First-principles data

crystal, symmetry, method, remark, ΔEf [eV per atom], lab value
trigonal ZrWGe, "P3m1, #156", SCAN, -, 0.10, -
rhombohedral Zr2RhAuSn2, "R3m, #160", MACE-MPA-0 (machine-learned potential), -, -0.67, -
monoclinic TiIrCo2Si4, "Pm, #6", GGA-PBEsol, -, -0.51, -
orthorhombic GaAlBN3, "Amm2, #38", r2SCAN+rVV10+SOC, doubtful: it includes the strain energy of another functional's geometry, -0.69, -
rutile-type RhO2, -, GGA-PBEsol, doubtful, -0.95, "formation enthalpy = -244.9 kJ/mol, or -0.8462 eV/atom (powder, 298.15 K, solid-state EMF cell)"
HfCrN2, Pmm2, GGA-PBE, -, -0.88, -
monoclinic HfNb3N4, "C2/c, #15", revPBE, doubtful: it includes the strain energy of another functional's geometry, -1.12, -
Ta3VS10, Cm, GGA-PBEsol, -, -0.52, -